{"formula": "FeNi3Al4", "sg": "P4/mmm", "case": "-1.2% biaxial strain in the (100) plane", "xc": "hybrid DFT (HSE06)", "remark": "without LO-TO splitting", "highest-frequency Γ mode without LO–TO splitting [1/cm]": 453}
{"formula": "magnesiocoulsonite (MgV2O4)", "case": "uniaxially strained by +0.8% along [001]", "xc": "DFT (PBEsol)", "remark": "not the ground state", "near-Fermi-level density of states (DOS, window half-width ≈ 0.4 eV) [states/eV per atom]": 0.646, "spin polarization ratio near the Fermi energy [%]": 73.29, "maximum site-projected spin moment [μ_B]": 1.507, "energy relative to the unstrained structure [meV/atom]": 0.202, "longitudinal stress in uniaxial tension (+) or compression (−) [GPa]": 0.698, "measured": "MgV2O4 (Fd-3m): ordered moment 0.47 μB (for V, the component along c, at a low temperature, by neutron diffraction, on a single crystal)"}
{"formula": "Cd5HgTe6", "sg": "P31m", "xc": "SevenNet-l3i5 (machine-learned potential)", "v_t (polycrystal) [km/s]": 1.394, "Debye temperature from elastic wave velocities [K]": 140.8}
{"formula": "YRh2NiB", "sg": "P4/mmm", "xc": "DFT (r2SCAN)", "E_f [eV atom⁻¹]": -0.7}